First-principles data

Q: What does r²SCAN give for Ba3Sr3Zn2CdGe3 (Imm2, orthorhombic)?
A: The E_f is -0.5 eV/atom.

Task: estimate the r²SCAN result for Ba2PtCuSb2 (P-6m2, hexagonal) ((0001) in-plane biaxial strain of -3%).
Answer: calculated bandgap 0.0 eV

Q: What does HSEsol give for C7H8N4Te (P21, monoclinic)?
A: The calculated minimum direct band gap is 2.421 eV.

Q: What does SCAN give for TaV2Si6 (C222) (at 5 GPa)?
A: The density of electronic states g(E) within roughly 0.2 eV on either side of the Fermi level is 0.445 states/eV per atom.

Q: What does GGA-PBEsol give for Rb2CdSnTe4 (I-42m, tetragonal)?
A: The volume per atom is 35 Å³ per atom.

Task: estimate the GGA-PBEsol result for NbRh2 (Fd-3m, cubic).
Answer: density of electronic states g(E) within roughly 0.2 eV on either side of the Fermi level 1.438 states/eV per atom, Voigt–Reuss–Hill shear modulus 113.8 GPa, VRH-averaged elastic modulus E 298.1 GPa, C11 374.6 GPa, C12 205.4 GPa and C44 138.7 GPa

Q: What does r²SCAN give for CaWO4 (calcium wolframate) (I41/a, tetragonal)?
A: The volume per atom is 13 Å³ per atom.
Experimentally, it has a volume of 13.03 Å³/atom (diffraction).

Task: estimate the GGA-PBEsol result for Ba2SnGeO6 (P4/mmm, tetragonal).
Answer: Voigt–Reuss–Hill shear modulus 105.2 GPa, VRH-averaged elastic modulus E 257.2 GPa, C11 280.1 GPa, C12 93.39 GPa and C13 92.29 GPa

Task: estimate the HSE06+D3(BJ) result for Nb2GeSTe (P3m1).
Answer: density of electronic states g(E) within roughly 0.2 eV on either side of the Fermi level 0.318 states/eV per atom

Task: estimate the PET-OMAD-S (machine-learned potential) result for K2InScI6 (R3, rhombohedral).
Answer: Voigt–Reuss–Hill shear modulus 2.56 GPa, VRH-averaged elastic modulus E 7.23 GPa, C11 20.60 GPa, C12 13.84 GPa, C13 10.42 GPa and C33 14.54 GPa

Task: estimate the r²SCAN result for Nb3WSi2C6 (P3m1, trigonal) ([11-20]–[0001] shear strain: +3%).
Answer: mean nearest-neighbour distance 1.984 Å, shortest C–neighbor distance in the first coordination shell 1.891 Å and first-shell C bond distance (max.) 2.117 Å

Task: estimate the GGA-PBEsol result for CaZrSeO6 (P312, trigonal) ((11-20) in-plane biaxial strain of +1.6%) (remark: doubtful).
Answer: harmonic mean of the directional hole effective masses 5.781 m0

Q: What does PET-OMat-S (machine-learned potential) give for TlSe-type thallium indium telluride ((100) in-plane biaxial strain of -1%)?
A: The volume per atom is 35 Å³ per atom.
As measured, unstrained TlInTe2 (I4/mcm) has a volume of 32.38 Å³/atom (diffraction).

Q: What does rigid-ion Morse (force field) give for Ba3CaO4 (Cmmm, orthorhombic)?
A: The incompressibility is 66 GPa.

Q: What does r2SCAN+rVV10 give for ScBi2Te4 (R-3m, rhombohedral)?
A: The volume per atom is 32 Å³ per atom.

Task: estimate the r²SCAN result for Cu12Ga3Ge (Fmm2, orthorhombic) ((100) in-plane biaxial strain of +0.5%).
Answer: first-shell Ga bond distance (max.) 2.642 Å and ε_zz (z normal to the (100) plane) -0.340 %

Task: estimate the r2SCAN+rVV10 result for Mn2CoS2O4 (Cm, monoclinic) (-1.6% uniaxial strain parallel to [010]).
Answer: calculated bandgap 0.0 eV

Task: estimate the HSE result for Rb3ClBr2 (P-3m1).
Answer: calculated minimum direct band gap 5.482 eV, Voigt–Reuss–Hill shear modulus 7.07 GPa, VRH-averaged elastic modulus E 18.02 GPa, C11 22.15 GPa, C12 7.54 GPa and C13 10.22 GPa

Task: estimate the HSEsol result for MnWO4 (P2/c).
Answer: calculated bandgap 2.6 eV

Q: What does GGA-PBEsol give for Mg2GaO4 (I4/mmm, tetragonal)?
A: The density of electronic states g(E) within roughly 0.2 eV on either side of the Fermi level is 0.686 states/eV per atom.

Q: What does GGA-PBEsol give for Fe2B (iron hemiboride) (I4/mcm, tetragonal) ((001) in-plane biaxial strain of +2.4%)?
A: The a-axis lattice constant is 5.107 Å, the lattice constant c is 4.100 Å, the crystallographic density D_x is 7.608 g cm⁻³, the mean nearest-neighbour distance is 2.127 Å, the shortest B–neighbor distance in the first coordination shell is 2.050 Å and the first-shell B bond distance (max.) is 2.165 Å.
Measurements on unstrained Fe2B (CuAl2 type (C16), I4/mcm) find a = 5.1, c = 4.24 Å. Measurements on unstrained Fe2B (tetragonal, I4/mcm) find a density of 7.32 g/cm³.

Task: estimate the DSH+SOC result for Hg7O3Cl2 (Pbcm) (-1% biaxial strain in the (001) plane).
Answer: calculated bandgap 2.2 eV

Q: What does r²SCAN give for NiAg8 (I4/mmm, tetragonal)?
A: The volume per atom is 17 Å³ per atom.

Q: What does BLYP give for Ti3Fe4Sn (P4/mmm, tetragonal) (cell parameters taken from Ti3Fe4Ga)?
A: The density of electronic states g(E) within roughly 0.2 eV on either side of the Fermi level is 0.400 states/eV per atom.

Task: estimate the WC result for double perovskite Sr2AlTaO6 (Fm-3m).
Answer: volume per atom 12 Å³ per atom

Task: estimate the DFT-LDA result for Ag2CO3 (P21/m) (remark: doubtful).
Answer: harmonic mean of the directional hole effective masses 1.260 m0

Q: What does rev-vdW-DF2 give for GeSbTe3 (P21/m) (+1.5% shear strain between [010] and [100]) (remark: doubtful)?
A: The density of electronic states g(E) within roughly 0.2 eV on either side of the Fermi level is 0.592 states/eV per atom.

Q: What does r²SCAN give for CsRb2Ag3BiSb (R3m)?
A: The volume per atom is 36 Å³ per atom.

Q: What does r2SCAN+D3(BJ) give for InGaS3 (Cmc21, orthorhombic) ((010) in-plane biaxial strain of +2.4%)?
A: The strain energy is 10.63 meV/atom and the average of the two in-plane principal stresses (tension taken as positive) is 3.182 GPa.

Q: What does r²SCAN give for Zr2Nb2Ta4SiGe3 (I4mm, tetragonal) (+1.6% uniaxial strain parallel to [001])?
A: The mean ε_trans is -0.316 %.

Task: estimate the GGA-PBEsol result for TiPd2Au4 (C2/m, monoclinic).
Answer: volume per atom 16 Å³ per atom

Q: What does r²SCAN give for Zr3Bi2Sn (Cmcm)?
A: The volume per atom is 25 Å³ per atom.